Computed values

crystal; space group; case; experiment; method; volume [Å³/atom]
Cd4MnS4Se; #82; spins alternating (101) planes; -; PBEsol; 24.3
Y3Pd2In3; P-62m; -; -; r2SCAN; 23.3
AlCuSe3Zn; #8; -; -; PBEsol; 21.6
Ir7Nb5; #25; at 4 GPa; -; PBEsol; 15.1
Aurivillius-phase BaBi2O9Ta2; #139; -; volume = 14.09 Å³/atom (diffraction); SCAN; 13.6
V2Pd3Zn; P4/mmm; -; -; r2SCAN; 14.0
Ca3LaRh4Sn8; #8; at 1 GPa; -; HSE06; 22.1
LiO6Pb2Ti; #146; -; -; r2SCAN; 12.6
Au2Pd9W; #139; -; -; PBEsol; 15.0
AlFe14Mn; #65; +1% uniaxial strain along [001]; -; MACE-MPA-0 (machine-learned potential); 11.8
Ge3Pb; #115; -1% biaxial strain in the (110) plane; -; BLYP; 30.8
C3H5N9; #2; at 3 GPa; C3H5N9 (P-1) at ambient pressure: volume = 9.92 Å³/atom (150 K, diffraction); rVV10; 8.5